First-principles data

[rigid-ion Morse (force field)] cubic ZrO2 in Fm-3m, at 9 GPa: volume = 11 Å³/atom; vs measured: ZrO2 (Fm-3m) at ambient pressure: volume = 11.34 Å³/atom (diffraction)
[GGA-PBEsol] Si2TiW in Imm2, under uniaxial strain of +1% in the [001] direction: volume = 14 Å³/atom
[LDA] CaHfO2F2 in R3m, -0.8% uniaxial strain along [11-20]: volume = 12 Å³/atom
[PET-OMAD-S (machine-learned potential)] SnSi4C5 in P3m1: volume = 11 Å³/atom
[GGA-PBEsol] AgCuZn2 in P4/mmm, +3% uniaxial strain along [110]: volume = 14 Å³/atom
[LAK] Ba2O6SnZr in P4/mmm, +2.4% biaxial strain parallel to (110): volume = 15 Å³/atom
[GGA-PBEsol] O4PaY in I41/amd, +4.5% biaxial strain parallel to (001): volume = 13 Å³/atom
[GGA-PBE] alpha-CsCl in Pm-3m, +1.5% biaxial strain in the (001) plane: volume = 38 Å³/atom; vs measured: unstrained CsCl (Pm-3m): volume = 34.84 Å³/atom (diffraction)
[GGA-PBEsol] niobium iron antimonide half-Heusler, under uniaxial strain of +4.5% in the [001] direction: volume = 17 Å³/atom
[GFN1-xTB (tight binding)] AlAs2Ga in Cm, ordered, space group R3m: volume = 23 Å³/atom
[PBE+D3(BJ)] BrPTe in P-6m2: volume = 24 Å³/atom
[GGA-PBE] Ba4CaO5 in I4/mmm: volume = 21 Å³/atom
[r²SCAN] CWZr in P3m1, -0.75% biaxial strain parallel to (11-20): volume = 14 Å³/atom
[PBE+D3(BJ)] Bi2OS2 in P4/nmm: volume = 22 Å³/atom
[LDA] Co3GeSi2Ti3 in P-6, under uniaxial strain of +1.2% in the [1-100] direction: volume = 12 Å³/atom
[MACE-MPA-0 (machine-learned potential)] AlAsInSb in Pmm2: volume = 29 Å³/atom
[PET-OMAD-S (machine-learned potential)] Al4As3Sb in R3m, +1% biaxial strain parallel to (0001): volume = 25 Å³/atom
[Stillinger-Weber (force field)] Cd4SSe2Te in P3m1: volume = 28 Å³/atom
[LDA] BaHf2O6Sr in Amm2: volume = 14 Å³/atom
[GGA-PBE] Ta2Nb2MoC5 in R-3m, +2% biaxial strain in the (0001) plane: volume = 11 Å³/atom
[SevenNet-l3i5 (machine-learned potential)] Bi4IO4P in C2/m, +1.5% biaxial strain parallel to (001): volume = 21 Å³/atom
[MACE-MPA-0 (machine-learned potential)] AgCuHf4 in C2/m, under uniaxial strain of -3% in the [001] direction: volume = 20 Å³/atom
[PET-OMat-S (machine-learned potential)] LiPdPt3 in P21/m: volume = 15 Å³/atom
[GGA-PBE] Ba2TiSnO6 in P4/mmm, +3% biaxial strain in the (001) plane: volume = 14 Å³/atom